An Au dopant on a Pt site (AuPt) in monoclinic Nb2PtSi2 (C2/m, No. 12) (1 in every 6 substituted) was studied in GGA-PBEsol, where its DOS near EF (about ±0.4 eV) equals 0.448 states/eV per atom.
Within HSE06, a (10-10)-oriented surface of hexagonal ThIrAl (P-62m, No. 189) (18.5-Å-thick slab) is found to have a WF of 2.88 eV.
Within r²SCAN, monoclinic ThPbI2Br4 (Cc, No. 9) is found to have a formation energy per atom of -1.62 eV per atom.
A (100)-oriented surface of orthorhombic CoGe (Pnma, No. 62) (5.4-Å-thick slab) was studied in r²SCAN (remark: doubtful: the cells may be in different spin or electronic states, so their differences needn't come from the stated change), where its DOS near EF (about ±0.2 eV) equals 0.469 states/eV per atom.
A neutral Y-on-Mn antisite in YMn2Ge2 (I4/mmm) (25-atom cell, from the pure elements) was studied in GGA-PBEsol, where its formation enthalpy equals 1.64 eV.
Within HSE06, tetragonal Ca2Ni3AlSi4 (P-4m2, No. 115) is found to have a DOS near EF (about ±0.4 eV) of 0.323 states/eV per atom.
A thin (10-11)-oriented layer of PtAg (t_film ≈ 9 Å, surface ∥ parent {20-21}_hex, Au replacing the outermost Ag) was studied in LDA, where its WF equals 5.28 eV.
hexagonal Mg2IrAl3 (P6_3/mmc, No. 194) was studied in r²SCAN, where its DOS near EF (about ±0.4 eV) equals 0.373 states/eV per atom.
proustite (Ag3AsS3) was studied in GGA-PBEsol, where its hole effective mass mh* harmonically averaged over directions equals 0.478 m₀.
A Cd dopant on a Mn site (CdMn) in monoclinic SrMnF5 (C2/c, No. 15) (1 in every 4 substituted) was studied in CAM-B3LYP (remark: not the ground state; doubtful), where its computed largest energy gap near the Fermi level equals 6.478 eV.
monoclinic Hf3SnSe8 (P2/m, No. 10) was studied in rev-vdW-DF2 (remark: doubtful: it includes the strain energy of another functional's geometry), where its formation energy per atom equals -1.07 eV per atom.
A neutral missing Ni atom (VNi) in monoclinic Fe2CoNi (Cm, No. 8) (calculated in a cell of 36 atoms) was studied in r²SCAN (remark: doubtful: the cells may differ in a second way, such as a distortion that only some of them made, so their differences needn't come from the stated change), where its average nearest-neighbor outward relaxation at the defect site equals -0.023 Å and its largest displacement magnitude among host-lattice atoms equals 0.268 Å.
Neutral interstitial O (O_i) in tetragonal Rh3Zn (I4/mmm, No. 139) (Zn-rich limit, 32-atom supercell) was studied in MACE-MPA-0 (machine-learned potential), where its formation enthalpy equals 1.78 eV.
monoclinic SrYLuF8 (C2, No. 5) was studied in DD-PBE0, where its optical absorption threshold at 10 per micron equals 12.85 eV, its R at 589 nm equals 3.434 %, its optical constant n at 589 nm equals 1.455, its extinction coefficient k at 589 nm equals 0.000, its optical constant n at 193 nm equals 1.500 and its extinction coefficient k at 193 nm equals 0.000.
The (11-20) surface of Nb4AuAlC2 (P-6m2) (7.8 Å film) was studied in BEEF-vdW, where its WF equals 3.96 eV.
monoclinic HfZr3Pt4Ga2Bi2 (C2, No. 5) was studied in r²SCAN, where its hole effective mass mh* harmonically averaged over directions equals 0.420 m₀ and its ΔE_mix vs. I-42d Zr2Pt2GaBi and I-42d Hf2Pt2GaBi equals -0.316 meV per atom.
Within r²SCAN+D3(BJ), a Sc dopant on a Hf site (ScHf) (10-fold site) in tetragonal Hf3Te2 (I4/mmm, No. 139) (1 in every 15 substituted) is found to have a ΔE_sub of 0.10 eV.
Within MACE-MPA-0 (machine-learned potential), BaSr5In2Ga2Sn4 (C2) is found to have a highest Gamma-point phonon wavenumber of the calculated cell of 186.1 1/cm and a ΔE_mix vs. Imm2 Ba3InGaSn2 and Imm2 Sr3InGaSn2 of 9.485 meV per atom.
Within r²SCAN, a neutral missing S atom (VS) (5-fold site) in monoclinic RbLiCdS2 (C2/m, No. 12) (30-atom supercell, referenced to the pure elements) is found to have a formation enthalpy of 3.23 eV.
Within HSE06, a Sn dopant on a Bi site (SnBi) in tetragonal CaCuBi (P4/nmm, No. 129) (1 in every 8 substituted) is found to have a ΔE_sub of 0.33 eV.
Within GGA-PBEsol, neutral antisite Pd on the Ag sublattice (PdAg) (13-fold site) in hexagonal Pd2Ag7 (P-62m, No. 189) (calculated in a cell of 27 atoms) is found to have a DOS near EF (about ±0.4 eV) of 0.325 states/eV per atom.
Within GGA-PBEsol, neutral antisite Cu on the Sb sublattice (CuSb) in tetragonal Cu3SbTe4 (I-42m, No. 121) (40-atom supercell, referenced to the pure elements) is found to have a formation enthalpy of 0.21 eV.
Within r²SCAN+rVV10, trigonal Zr2O (P-3m1, No. 164) is found to have a volume of 16.0 Å^3/atom.
Within GGA-PBEsol, the (110) surface of Ti3CuZn2 (P4/mmm) (7.8 Å film) is found to have a DOS near EF (about ±0.2 eV) of 1.302 states/eV per atom.
monoclinic TaS3 (P2_1/m, No. 11) was studied in r²SCAN+D3(BJ), where its volume equals 18.6 Å^3/atom. As measured, TaS3 (C2/m) has a volume of 19.46 Å³/atom (293 K, diffraction).
orthorhombic BaSrMgS2Br2 (Cmcm, No. 63) was studied in AM05, where its electron band mass equals 0.53 m₀.
Within r²SCAN, the (11-20) surface of MgSc2Au4In (R-3m) (9.4 Å film) is found to have an average nearest-neighbor distance of 2.815 Å, a slab thickness d between the centres of the outermost atoms of 7.323 Å and a shortest interatomic distance of 2.753 Å.
A neutral missing In atom (VIn) (site 1 of 3) in trigonal In3Ga3As2Sb4 (P3m1, No. 156) (36-atom supercell, referenced to the pure elements) was studied in LDA (remark: doubtful: it includes the strain energy of another functional's geometry), where its formation enthalpy equals 1.95 eV.
A Hf dopant on a Ti site (HfTi) (next to 8 Ru) in tetragonal Ti4MoRu3 (P4/mmm, No. 123) (1 in every 16 substituted) was studied in r²SCAN, where its DOS near EF (about ±0.4 eV) equals 0.548 states/eV per atom.
Within HISS, the (110) surface of Hg2SSe (I-42d) (6.4 Å film) is found to have an EA of 4.36 eV.
A Co dopant on a Si site (CoSi) in hexagonal Hf5Si3 (P6_3/mcm, No. 193) (1 in every 12 substituted) was studied in r²SCAN, where its ΔE_sub equals 2.16 eV.
Within HISS, a neutral Al vacancy (12-fold site) in ZrFe4Al8 (C2/m) (26-atom cell) is found to have a DOS near EF (about ±0.4 eV) of 0.294 states/eV per atom, a spin polarization near EF of -14.77 %, a net spin magnetic moment per cell of 18.8 Bohr magnetons and a maximum spin magnetic moment on a single atom of 2.700 Bohr magnetons.